r2SCAN+rVV10 run on Ag2Hg (Immm) finished: volume = 18 Å3/atom
r²SCAN run on tetragonal HfSiO4 (I4_1/amd, no. 141), temperature: 300 finished: lattice thermal conductivity along the most conductive direction at 300 K (BTE, r2SCAN) = 22.20 W m-1 K-1, average LTC at 300 K excluding isotope scattering, from r2SCAN Boltzmann transport calculations = 20.41 W m-1 K-1, proportion of heat-carrying phonon scattering due to four-phonon interactions in an r2SCAN BTE calculation at 300 K = 3.3 %, phonon mean free path at 50% cumulative lattice thermal conductivity at 300 K (BTE, r2SCAN) = 89.3 nm, BTE-calculated LTC along the a axis at 300 K using r2SCAN = 19.31 W m-1 K-1, b-axis κl at T = 300 K obtained by solving the BTE with the r²SCAN functional = 19.31 W m-1 K-1 [measured: thermal conductivity = 11 W/(m K) (polycrystal, 295 K)]
the bands' velocities (r2SCAN, with PBEsol's spin-orbit correction) run on orthorhombic LuHf2Be2Ge2 (Immm, no. 71), spin-orbit: if heavy finished: Drude plasma frequency calculated with r2SCAN = 3.92 eV
r²SCAN run on rhombohedral Nd4Ti3O12 (R-3, no. 148) finished: formation energy from the elements = -3.6 eV/atom
HSE run on monoclinic Nb2O5 (C2/m, no. 12) finished: lattice contribution to the a-axis thermal conductivity at 300 K (HSE06 + BTE) = 3.35 W m-1 K-1, κph,b (300 K, HSE06 BTE) = 4.23 W m-1 K-1, component of the lattice thermal conductivity tensor along c at 300 K (DFT-HSE06, BTE) = 1.77 W m-1 K-1, cutoff MFP giving half of the total lattice thermal conductivity at 300 K by the BTE with the HSE06 hybrid functional = 8.1 nm, HSE06-BTE average κ_lat at 300 K with no isotope scattering = 3.39 W m-1 K-1, relative weight of the four-phonon channel in the scattering of phonons that carry heat, from HSE06-based Boltzmann transport at 300 K = 25.0 % [measured: Nb2O5 (amorphous): thermal conductivity = 1.1 W/(m K) (film, 298 K, after heating to 500 C, picosecond thermoreflectance)]
r2SCAN+rVV10 run on Ba2AuP (Cmcm) (remark: without scattering by electrons) finished: BTE-calculated LTC along the a axis at 300 K using r2SCAN = 2.07 W m-1 K-1, b-axis κl at T = 300 K obtained by solving the BTE with the r²SCAN functional = 0.60 W m-1 K-1, lattice thermal conductivity κL in the c direction at 300 K from the phonon BTE with the r2SCAN functional = 2.30 W m-1 K-1, average LTC at 300 K excluding isotope scattering, from r2SCAN Boltzmann transport calculations = 1.66 W m-1 K-1, lattice thermal conductivity along the most conductive direction at 300 K (BTE, r2SCAN) = 2.30 W m-1 K-1
DD-r2SCANH with spin-orbit coupling run on cubic GeSi4Se6 (F-43m, no. 216) finished: calculated energy gap = 2.7 eV
Boltzmann equation in r2SCAN+U run on rhombohedral MoBO3 (R-3c, no. 167), temperature: 300, grain: 20 (remark: without scattering by spins) finished: directionally averaged κL at 300 K (BTE, r2SCAN+U) = 37.59 W m-1 K-1, smallest principal value of the lattice thermal conductivity tensor at 300 K from the Boltzmann transport equation with r²SCAN+U = 34.44 W m-1 K-1, ratio of maximum to minimum directional lattice thermal conductivity at 300 K from the Boltzmann transport equation with r2SCAN+U = 1.14, average κ_lat (r2SCAN+U, 300 K, grain size 20 nm) = 9.1 W m-1 K-1
r2SCAN+U run on alpha-HfW2O8 finished: crystallographic density Dx = 5.80 g/cm^3, energy relative to competing phases = 48 meV per atom
r²SCAN run on ScV2MoC3H (R3m), (0001) surface finished: γ_surf = 2.2 J/m2
r²SCAN run on tetragonal Cu2Al4Bi (I4/mmm, no. 139) finished: volume = 19 Å3/atom
r²SCAN run on YBeAl (P-6m2) finished: volume = 19 Å3/atom
r²SCAN run on monoclinic Ba3Ru2O10 (Cm, no. 8) (remark: the magnetic order is undecided) finished: maximum on-site magnetic moment = 0.43 μ_B, magnetisation μ0M = 0.06 T, energetic preference for ferromagnetism over the lowest-lying alternative ordering = 0.0 meV per magnetic atom
HSE run on trigonal Zn2GaO2N (P3m1, no. 156) finished: net spin moment = 0.0 Bohr magnetons per atom
GGA-PBEsol run on cubic Sc3SiO (Pm-3m, no. 221) finished: formation energy from the elements = -1.6 eV/atom
HSE run on cubic Li3TaTe4 (P-43m, no. 215) finished: calculated minimum vertical gap between the valence and conduction bands = 2.79 eV
r²SCAN run on cubic Nb13Ge3 (Fm-3, no. 202) finished: crystallographic density Dx = 8.54 g/cm^3, energy relative to competing phases = 1 meV per atom, cohesive energy (E_coh) = 6.24 eV/atom, electronic density of states at the Fermi level N(EF) = 0.89 per eV per atom
r2SCAN+U run on SnW2O8 (C2/c) finished: crystallographic density Dx = 7.34 g/cm^3, energy relative to competing phases = 45 meV per atom
r²SCAN run on tetragonal La2MoO6 (I4_1/acd, no. 142) finished: crystallographic density Dx = 5.78 g/cm^3, energy relative to competing phases = -56 meV per atom, cohesive energy (E_coh) = 6.57 eV/atom
r2SCAN+rVV10 run on Si3B4O12 (P1) finished: volume = 12 Å3/atom
r²SCAN run on orthorhombic YSnRuO6 (Pna2_1, no. 33) finished: G = 88 GPa, elastic modulus = 226 GPa
r²SCAN run on tetragonal HgSn2Ge4SiAs2 (I-4m2, no. 119) finished: net spin moment = 0.0 Bohr magnetons per atom
r²SCAN run on orthorhombic MgIr3O8 (Cmmm, no. 65) finished: crystallographic density Dx = 9.53 g/cm^3, energy relative to competing phases = -9 meV per atom, cohesive energy (E_coh) = 5.07 eV/atom, electronic density of states at the Fermi level N(EF) = 0.42 per eV per atom
phonons alone in r2SCAN, at 300 K run on hexagonal BaCo2Al9 (P6/mmm, no. 191) finished: r2SCAN electron mean free path at 300 K = 24.5 nm